## Al1 Bi1 Te1 in P3m1
r²SCAN+D4 results
average volume per atom: 34.7 A^3/atom

## Ga1 Hf2 N5 Sr2 in P3m1
r²SCAN+rVV10 results
average volume per atom: 13.7 A^3/atom

## Sc1 Tc1 Zr1 in P4/mmm
r²SCAN+rVV10 results
average volume per atom: 19.6 A^3/atom

## xenotime-type lutetium arsenate
r2SCAN meta-GGA results
average volume per atom: 12.6 A^3/atom
measured: volume 12.53 Å³/atom (diffraction)

## H1 Mo1 Nb1 O6 in P2_1
r2SCAN meta-GGA results
average volume per atom: 12.3 A^3/atom

## As1 Ge1 P1 Zn1 in Cc
HSE06 hybrid DFT results
average volume per atom: 21.4 A^3/atom

## C2 Cs2 N7 Na3 in Fmmm
r2SCAN meta-GGA results
average volume per atom: 16.1 A^3/atom

## B6 Na1 Ta1 W1 in P-6m2
r2SCAN meta-GGA results
average volume per atom: 9.0 A^3/atom

## potassium hexafluoroiodate in R-3
vdW-DF3-opt2 results
average volume per atom: 15.5 A^3/atom

## orthorhombic dicalcium stannide
r²SCAN+rVV10 results
average volume per atom: 31.4 A^3/atom

## LiAlF4 in P21/c
DFT (PBEsol) results
average volume per atom: 9.8 A^3/atom

## As1 O1 Y1 Zn1 in P4/nmm
r2SCAN meta-GGA results
average volume per atom: 17.2 A^3/atom